Q: What does r2SCAN meta-GGA give for Co₃Fe (P4/mmm, #123)?
A: The mean linear thermal expansivity at 100 K is 4.0 10⁻⁶/K, the mean linear thermal expansivity at 200 K is 7.2 10⁻⁶/K, the mean linear thermal expansivity at 300 K is 8.2 10⁻⁶/K, the mean linear thermal expansivity at 400 K is 8.6 10⁻⁶/K, the mean linear thermal expansivity at 500 K is 8.8 10⁻⁶/K and the mean linear thermal expansivity at 700 K is 9.0 10⁻⁶/K.

Q: What does HSE06 hybrid DFT give for AlInMgTe₄ (I4̄, #82)?
A: The electronic part of the relative permittivity (εel) is 6.90, the optical index n is 2.63, the birefringence Δn is 0.020, the sub-bandgap reflectance is 0.201 and the electronic polarizability is 37.1 Å³ per formula unit.

Task: estimate the r²SCAN+SOC result for p-type conduction in LiN₃ (C2/m, #12).
Answer: Seebeck coefficient S at T = 600 K and doping concentration 1e+18 cm⁻³ 748 uV/K, Seebeck coefficient S at T = 600 K and doping concentration 1e+19 cm⁻³ 550 uV/K, Seebeck coefficient S at T = 600 K and doping concentration 1e+20 cm⁻³ 354 uV/K and Seebeck coefficient S at T = 600 K and doping concentration 1e+21 cm⁻³ 181 uV/K

Task: estimate the r²SCAN and r²SCAN+rVV10 result for DyRbS₂ (R3̄m, #166).
Answer: electronic part of the relative permittivity (εel) 4.51, ionic dielectric constant ε_ion 6.53, optical index n 2.12, birefringence Δn 0.218, sub-bandgap reflectance 0.129 and electronic polarizability 13.8 Å³ per formula unit

Task: estimate the r2SCAN meta-GGA result for Ni₂SbTe₂ (P6₃/mmc, #194).
Answer: λ 0.32, proportion of the total e-ph coupling strength λ carried by the three lowest-lying branches 23 %, superconducting critical temperature Tc 0.00 K, Tc (anisotropic) 0.00 K, renormalized Sommerfeld coefficient γ0(1 + λep) 6.8 mJ/(K² mol of formula units) and Fermi-level density of states g(EF) summed over spin 0.44 per eV per atom

Q: What does r2SCAN meta-GGA give for IrS₂ (Pnma, #62) (at 600 K)?
A: The median free path of the heat carriers is 49 nm, the median velocity of the phonons responsible for heat conduction is 2.7 km s⁻¹ and the median heat-carrier lifetime is 17 ps.

Task: estimate the DFT (PBEsol) result for VAu2 (Immm).
Answer: plasma energy ħω_p per spin 1.7 eV, density of states at the Fermi level per spin 0.43 per eV per atom, electron–phonon coupling constant λ for each spin channel 0.18 and transport electron-phonon coupling constant for each spin channel 0.21

Task: estimate the r2SCAN meta-GGA result for zinc-blende BeS.
Answer: heat capacity per unit mass at constant volume and 298 K 0.876 J/(g K)

Task: estimate the r2SCAN meta-GGA result for matlockite-type ClOPr.
Answer: static relative permittivity 13.4

Q: What does r²SCAN+rVV10 and r²SCAN give for Ag2AlAsSe4 (I-4)?
A: The strongest IR peak position is 338 cm-1, the infrared intensity IIR of the strongest IR-active phonon is 641 km/mol, the total intensity of the IR-active modes is 2158 km/mol and the highest longitudinal-optic (LO) polar mode frequency is 352 cm-1.

Q: What does r2SCAN meta-GGA give for O₄Se₃Sr₄ (Pm, #6)?
A: The elastic modulus c44 is 29.6 GPa, the elastic modulus c55 is 20.3 GPa, the elastic modulus c66 is 15.9 GPa, the elastic modulus c15 is -2.2 GPa, the elastic modulus c25 is 1.3 GPa and the elastic modulus c35 is -4.6 GPa.

Q: What does r2SCAN meta-GGA give for LiSrAs (Pnma)?
A: The r.m.s. amplitude of vibration of lithium parallel to the a axis at 298 K is 0.157 Å, the √⟨u_b²⟩ of Li at 298 K is 0.121 Å, the u_rms,∥c(Li, 298 K) is 0.131 Å, the r.m.s. amplitude of vibration of strontium parallel to the a axis at 298 K is 0.097 Å, the √⟨u_b²⟩ of Sr at 298 K is 0.100 Å and the u_rms,∥c(Sr, 298 K) is 0.113 Å.

Task: estimate the HSE06+SOC result for conduction electrons in MgN₂O₆ (Pa3̄, #205) (remark: The electrons are so heavy that they may hop rather than move in bands, which the calculation assumes).
Answer: Seebeck coefficient S at T = 300 K and doping concentration 1e+18 cm⁻³ -850 uV/K, Seebeck coefficient S at T = 300 K and doping concentration 1e+19 cm⁻³ -652 uV/K, Seebeck coefficient S at T = 300 K and doping concentration 1e+20 cm⁻³ -453 uV/K and Seebeck coefficient S at T = 300 K and doping concentration 1e+21 cm⁻³ -252 uV/K

Q: What does HSE06 hybrid DFT give for AlCr₃Mn₂S₈ (R3̄m, #166)?
A: The electronic part of the relative permittivity (εel) is 6.89, the optical index n is 2.62, the birefringence Δn is 0.079, the sub-bandgap reflectance is 0.201 and the electronic polarizability is 40.9 Å³ per formula unit.

Q: What does r²SCAN+U give for Sr2MnSn2O8 (C2/m)?
A: The E_hull is 26 meV atom⁻¹, the ρ_calc is 5.44 g/cm3 and the formation energy per atom including spin-orbit coupling is -2.394 eV atom⁻¹.

Task: estimate the r²SCAN+U and HSE06 result for Cu₂NiO₄ (I4₁/a, #88).
Answer: strongest IR peak position 671 cm-1, infrared intensity IIR of the strongest IR-active phonon 714 km/mol, total intensity of the IR-active modes 2244 km/mol and highest longitudinal-optic (LO) polar mode frequency 708 cm-1

Task: estimate the r2SCAN meta-GGA result for Cu2O3 (R-3c) (at 300 K).
Answer: median free path of the heat carriers 81 nm, median velocity of the phonons responsible for heat conduction 3.7 km s⁻¹ and median heat-carrier lifetime 17 ps

Q: What does r2SCAN meta-GGA give for orthorhombic AgCNS (Pnnm, #58)?
A: The volume per atom is 20.2 A^3/atom.
As measured, it has a volume of 20.16 Å³/atom (diffraction).

Task: estimate the r2SCAN meta-GGA result for Ca₂O₆PtRh (C2/m, #12) (at 300 K).
Answer: intragrain lattice thermal conductivity along a for a grain size of 100 nm 5.7 W m-1 K-1, b-axis lattice thermal conductivity of a single 100 nm grain 24 W m-1 K-1 and lattice thermal conductivity along the c axis within a single 100 nm grain 8.6 W m-1 K-1

Task: estimate the r2SCAN meta-GGA result for BaO₆SnSrZr (F4̄3m, #216).
Answer: Tr(ε∞)/3 4.12

Task: estimate the r²SCAN+SOC result for p-type conduction in C₂N₄Si (Pn3̄m, #224).
Answer: maximum PF/τ at 300 K 42 ×10¹⁰ W/(m K² s), maximum PF/τ at 600 K 69 ×10¹⁰ W/(m K² s) and maximum PF/τ at 900 K 86 ×10¹⁰ W/(m K² s)

Task: estimate the r2SCAN meta-GGA result for Sr2CoScPO3 (P4/nmm) (at 300 K).
Answer: frequency at 50% cumulative lattice thermal conductivity for 100 nm grains 146 cm-1 and frequency at 90% cumulative lattice thermal conductivity for 100 nm grains 407 cm-1

Task: estimate the r2SCAN meta-GGA result for Ba4Ti3O10 (Fmm2) (remark: signs depend on the cell's orientation).
Answer: piezoelectric strain tensor component d15 -151 pC/N, piezoelectric strain tensor component d24 -4.4 pC/N, piezoelectric strain tensor component d31 -14.1 pC/N, piezoelectric strain tensor component d32 11.7 pC/N and piezoelectric strain tensor component d33 -23.2 pC/N

Q: What does r2SCAN meta-GGA give for Ca₃MgO₄ (Cmmm, #65)?
A: The root-mean-square displacement of Ca along one axis at 298 K is 0.067 Å, the root-mean-square displacement of Mg along one axis at 298 K is 0.092 Å and the root-mean-square displacement of O along one axis at 298 K is 0.079 Å.